Within PBE+D3(BJ), a neutral F interstitial in ZrSSe [P3m1] (27-atom cell, from the pure elements) is found to have an E_f of -1.74 eV. Within r2SCAN meta-GGA, a film, in (001) orientation, of MnSe2 (thickness ≈ 9 Å, Te substituted for the outermost Se) is found to have a density of states within about 0.2 eV of the Fermi energy of 0.346 states/eV per atom, a spin polarization near EF of 33.89 % and a maximum local spin moment of 3.763 μB. Li2AgP [P6_3/mmc, hexagonal] was studied in r2SCAN meta-GGA, where its density of states within about 0.2 eV of the Fermi energy equals 0.056 states/eV per atom. Ga4Te2SeS [Cm] was studied in PBE+D3(BJ), where its V/N equals 26.5 Å³/atom. A film, in (001) orientation, of TiO2 (thickness t ≈ 9 Å) was studied in TPSS, where its valence band maximum below the vacuum level equals 6.60 eV. A two-dimensional structure of W2Zr2S6TeSe was studied in DFT (PBEsol) (remark: doubtful), where its workfunction equals 5.52 eV. the GeSi2N4(010) surface [P2_1/m, monoclinic] (7.4 Å thick film) was studied in LAK, where its electron affinity χ equals 4.58 eV. A two-dimensional structure of Bi5SbTe9 [Cm, monoclinic] (1 ML) was studied in DFT-LDA, where its formation energy per atom equals -0.13 eV per atom. Within DFT (PBEsol), the PbSnSeTe(11-20) surface [R3m, rhombohedral] (6.6 Å thick film) is found to have an electron affinity χ of 4.10 eV. Within PBE+D3(BJ), neutral antisite S on the Mo sublattice in TiMoS4 [P-6m2, hexagonal] (24 atoms/cell) is found to have a density of states within about 0.4 eV of the Fermi energy of 0.379 states/eV per atom. Experiment gives GaAl3O6 (alloy, R-3c) a band gap of 7.88 eV (film, XPS energy-loss onset). GaAl3O6 [Cm, monoclinic] was studied in RPBE, where its calculated largest energy gap near the Fermi level equals 3.713 eV and its calculated HOMO-LUMO gap equals 3.713 eV. the InAlS3(10-10) surface [P6_3/mmc, hexagonal] (6.8 Å thick film) was studied in HSE06@PBE, where its valence band maximum below the vacuum level equals 6.53 eV.